{"formula": "CdP2", "sg": "Pna21, #33", "case": "under an applied pressure of 4 GPa", "xc": "PBEsol", "calculated band gap [eV]": 1.32, "lab value": "CdP2 (P43212) at ambient pressure: band gap 2.02 eV (single crystal, 293 K)"}